PBE+D3(BJ) predicts that In4TeSe2S [Pm] has a volume of 30 Å³/atom.
PBE predicts that AsLuPSc [I$\bar{4}$m2, no. 119] has a volume of 21 Å³/atom.
PBE predicts that Cu$_2$InO$_4$Sc [P$\bar{3}$m1, no. 164] has a volume of 14 Å³/atom.
Measurements on CrO2 (P42/mnm) find a volume of 9.50 Å³/atom (diffraction). PBEsol gives rutile-type CrO$_2$ a volume of 9 Å³/atom.
PBE gives HfZrAl2N4 [P2/m] a volume of 11 Å³/atom.
WC predicts that ordered KBr$_{0.5}$I$_{0.5}$ [P4/mmm, no. 123] has a volume of 35 Å³/atom.
In the lab, BiFeO3 (R3c) shows a volume of 12.47 Å³/atom (295 K, diffraction). PET-OMat-S (machine-learned potential) gives rhombohedral BiFeO$_3$ [R3c, no. 161] (remark: not the ground state) a volume of 13 Å³/atom.
MACE-MPA-0 (machine-learned potential) predicts that C$_2$CaCdO$_6$ [R$\bar{3}$, no. 148] has a volume of 12 Å³/atom.
In the lab, Cu (Fm-3m) shows a volume of 11.79 Å³/atom (293 K, diffraction). PBE predicts that face-centered cubic Cu has a volume of 12 Å³/atom.
r²SCAN predicts that ordered Mg$_{0.75}$Cd$_{0.25}$O [Pm$\bar{3}$m, no. 221] has a volume of 11 Å³/atom.
PBE+D3(BJ) predicts that ordered In$_{0.25}$Ga$_{0.75}$Se [P2$_1$/m, no. 11] has a volume of 26 Å³/atom.
MACE-MPA-0 (machine-learned potential) gives GeSiTa [I4mm, no. 107] a volume of 15 Å³/atom.
In experiments on NbN (P-6m2), the volume is 10.44 Å³/atom (diffraction). AM05 predicts that WC-type NbN [P-6m2] has a volume of 11 Å³/atom.
PET-OMAD-S+D3(BJ) (machine-learned potential) gives Al5In3P4As4 [P1] a volume of 23 Å³/atom.
SevenNet-0 (machine-learned potential) gives Mo$_5$W [C2/m, no. 12] a volume of 16 Å³/atom.
PBEsol predicts that O$_4$TiW [Cmmm, no. 65] has a volume of 11 Å³/atom.
PBE predicts that Ca$_2$F$_6$Sr [C2/m, no. 12] has a volume of 15 Å³/atom.
PET-OMAD-S+D3(BJ) (machine-learned potential) predicts that Bi2Sb2SeS3Te2 [Pm] has a volume of 26 Å³/atom.
PBE predicts that HfO$_6$Sr$_2$Zr [P2$_1$/c, no. 14] has a volume of 14 Å³/atom.
PET-MAD-S 1.6 (machine-learned potential) predicts that Si$_5$Sn [P3m1, no. 156] has a volume of 22 Å³/atom.
r²SCAN gives AlAs$_2$In$_2$Sb [Imm2, no. 44] a volume of 29 Å³/atom.
PBE gives Ge$_2$O$_6$Ti [C222, no. 21] a volume of 18 Å³/atom.
GFN1-xTB (tight binding) predicts that GeC7 [P-43m] has a volume of 7 Å³/atom.
MACE-MPA-0 (machine-learned potential) predicts that La$_3$Rh$_3$SbSn$_2$ [Amm2, no. 38] has a volume of 23 Å³/atom.
Experiment gives BaS (Fm-3m) a volume of 32.58 Å³/atom (diffraction). optB88-vdW gives rocksalt BaS a volume of 33 Å³/atom.
PET-OMat-S (machine-learned potential) gives Co$_2$NiSi$_6$ [P$\bar{3}$m1, no. 164] a volume of 13 Å³/atom.
PET-MAD-S 1.6 (machine-learned potential) gives CsKSiF6 [F-43m] a volume of 17 Å³/atom.
SevenNet-0+D3(BJ) (machine-learned potential) gives InGaSSe [R3m] a volume of 26 Å³/atom.
PBEsol predicts that Fe$_3$NiPdPt [Pm, no. 6] has a volume of 13 Å³/atom.
PET-OMat-S+D3(BJ) (machine-learned potential) predicts that BiSb5Te9 [Cm] has a volume of 32 Å³/atom.
PET-OMAD-S+D3(BJ) (machine-learned potential) predicts that MoSSe [P63mc] has a volume of 17 Å³/atom.
r²SCAN predicts that Al$_4$CoMn$_4$Ni$_3$Si$_4$ [P$\bar{4}$3m, no. 215] has a volume of 11 Å³/atom.